According to r²SCAN+rVV10, B20 manganese monosilicide (P2_13, #198) has a formation energy of -0.37 eV/atom. In experiments on it, the formation enthalpy is -60.2 kJ/mol, or -0.312 eV/atom.
At the HSEsol level, BaZnP2O7 (barium zinc pyrophosphate) (P-1, #2) shows a formation energy of -2.61 eV/atom.
At the vdW-DF-cx level, NaO4V2 (C2/c, #15) shows a formation energy of -2.35 eV/atom.
According to revPBE+D3, CaC2-type LuC2 (I4/mmm) has a formation energy of -0.19 eV/atom. When LuC2 (I4/mmm) is measured, the formation enthalpy is -117 kJ/mol (298 K).
According to MS2, La2S5Zr (Pnma, #62) has a formation energy of -2.17 eV/atom.
According to r²SCAN, AlCNb2 MAX phase has a formation energy of -0.60 eV/atom.
At the optB88-vdW level, AgTe (Pnma) (remark: it relaxed far from the starting structure) shows a formation energy of -0.01 eV/atom.
According to PBEsol, Cs2CrO4 (caesium chromate) (Pnma, #62) has a formation energy of -2.09 eV/atom. When it is measured, the formation enthalpy is -341.45 kcal/mol (298.15 K, solution calorimetry).
At the r²SCANh level, Ag2O2Pd (Immm, #71) shows a formation energy of -0.32 eV/atom.
At the MS2 level, Cu2MgS4Si (Pmn2_1, #31) shows a formation energy of -0.72 eV/atom.
According to vdW-DF-cx, B1 sodium fluoride has a formation energy of -2.78 eV/atom. When it is measured, the formation enthalpy is -575.4 kJ/mol, or -2.982 eV/atom (298 K).
According to RPBE, B2 AlIr has a formation energy of -0.92 eV/atom. Measurements on it find a formation enthalpy of -185.5 kJ/mol (powder, direct synthesis calorimetry).